Simulation summary

Q: What does DFT (r2SCAN) give for O6Pr2RhSc (Pmc2_1, no. 26)?
A: The static dielectric constant is 20.7.

Task: estimate the DFT (r2SCAN) result for GeI4Sn (Pm, no. 6).
Answer: electron band mass 0.29 m_0

Q: What does r2SCAN+rVV10 give for FeRbSe2 (Immm, no. 71)?
A: The mh* along the heaviest direction is 3.85 m_0, the energy separation between the highest and second-highest valence bands at the VBM k-point is 0.43 eV, the closest approach in energy of the next band to the lowest conduction band in the vicinity of the CBM is 0.00 eV and the smallest energy separation to the next band among states near the valence band maximum is 0.30 eV.

Q: What does DFT (r2SCAN) give for PmInTe2 (R-3m)?
A: The formation energy per atom is -1.18 eV/atom.

Task: estimate the DFT (r2SCAN) result for WMo4As2Se8 (Imm2).
Answer: computed smallest valence-to-conduction band separation at the same k-point 1.03 eV

Task: estimate the r2SCAN+rVV10 result for IIn3P2S (Pmn2_1, no. 31).
Answer: atomic volume 28.9 Å³ per atom

Task: estimate the r2SCAN+rVV10 with independent particles and HSE06's gap, where absorption reaches 1 per μm result for In2Se6Zn3 (R3, no. 146).
Answer: threshold energy hν for an absorption coefficient of 1 per micron 1.97 eV

Task: estimate the DFT (r2SCAN) result for AlNbO4 (I4_1md, no. 109) (temperature: 300).
Answer: largest principal value of the r2SCAN BTE lattice thermal conductivity tensor at 300 K 6.89 W/(m·K), r2SCAN BTE phonon thermal conductivity κph in the direction of poorest heat conduction at 300 K 5.19 W/(m·K), r2SCAN Boltzmann-transport lattice thermal conductivity anisotropy (highest/lowest direction) at 300 K 1.33, directionally averaged lattice thermal conductivity κl at 300 K for a monoisotopic composition (Peierls–Boltzmann equation, r2SCAN) 6.32 W/(m·K), ⟨Γ/ω⟩ (phonon BTE, r2SCAN, 300 K) 3.5 % and coherence fraction κC/(κP + κC) at 300 K from r2SCAN BTE calculations 11 %

Task: estimate the r2SCAN+rVV10 result for HfK2Se3 (C2/m, no. 12).
Answer: atomic volume 27.8 Å³ per atom

Q: What does DFT (r2SCAN) give for Ge3Sr5 (I4/mcm, no. 140)?
A: The majority-minus-minority spin polarisation of the current is 0.0 %, the lowest plasma frequency ωp along any direction is 0.60 eV, the maximum plasma frequency over all directions is 1.32 eV, the product of bulk resistivity and electron mean free path is 102.0 10⁻¹⁶ Ω m², the resistivity–mean free path product along the most favorable axis is 72.9 10⁻¹⁶ Ω m² and the (ρλ)_max (worst axis) is 504.1 10⁻¹⁶ Ω m².

As measured, Ag2CO3 (P21/m) has a density of 6.077 g/cm³ (monoclinic, 293 K).
Q: What does hybrid DFT (HSE06) give for Ag2CO3 (P2_1/m, no. 11)?
A: The computed smallest valence-to-conduction band separation at the same k-point is 2.81 eV, the D_calc is 5.57 g/cm³ and the decomposition energy ΔEd (compound minus competing phases) is -66 meV atom⁻¹.

Task: estimate the DFT (r2SCAN) result for InLu3 (Pm-3m, no. 221).
Answer: atomic volume 26.2 Å³ per atom

Q: What does r2SCAN+D4 give for MoPTe (P63/mmc)?
A: The formation energy per atom is -0.44 eV/atom.

Task: estimate the r2SCAN+rVV10 result for Cl3Sc2Se3Y (P2/c, no. 13).
Answer: net magnetization 0.00 μB per atom

Task: estimate the r2SCAN+rVV10 result for SeTaTe (Cm, no. 8).
Answer: formation energy per atom -0.65 eV/atom

Measurements on Cl6Rb2Ti (Fm-3m) find a volume of 27.13 Å³/atom (diffraction).
Q: What does r2SCAN+rVV10 give for vacancy-ordered double perovskite Cl6Rb2Ti (Fm-3m, no. 225)?
A: The atomic volume is 26.5 Å³ per atom.

Q: What does r2SCAN with spin-orbit coupling give for CuHg2IS2 (Cmc2_1, no. 36)?
A: The Rashba parameter at the VBM (r2SCAN) is 0.54 eV Å and the ΔE_valley (VBM, r2SCAN) is 0.000 meV.

Task: estimate the r2SCAN+rVV10 result for SSe2Y (Cmcm, no. 63).
Answer: transparency bandwidth above the lowest plasmon energy 0.00 eV, hyperbolic window width ΔE 2.53 eV, chroma 18, lightness L* 86, a* (CIE 1976 L*a*b*) -5 and CIELAB b* 17

Q: What does DFT (r2SCAN) give for Li5SrSi2 (R-3m)?
A: The D_calc is 2.04 g/cm³, the E_coh per atom is 2.63 eV/atom and the density of states at the Fermi energy is 0.338 per eV per atom.

Q: What does DFT (r2SCAN) give for CsNbMoO6 (Cc)?
A: The static dielectric constant is 35.1.

Q: What does DFT (PBEsol) give for BaNi2P4 (I4/mmm, no. 139)?
A: The formation energy per atom is -0.75 eV/atom.

Q: What does linear response in PBEsol give for B2 MgRh?
A: The electron-phonon coupling constant λ is 0.18.

Q: What does r2SCAN+rVV10 give for ilmenite NaO3Sb (R-3, no. 148)?
A: The net magnetization is 0.00 μB per atom.

Q: What does r2SCAN+rVV10 give for Cl6GaIn2Sc (Fm-3m, no. 225)?
A: The formation energy per atom is -1.50 eV/atom.